Crystal; Space group; Case; Functional; Mean atomic volume [Å³/atom]; experimental value
Ag2Ga2S3Te; C2; +1.5% biaxial strain in the (010) plane; r²SCAN; 23.8; -
barium antimonate (BaSb2O6); P4/mmm; -; PBEsol; 14.1; BaSb2O6 (P-31m): volume = 15.59 Å³/atom (294 K, diffraction)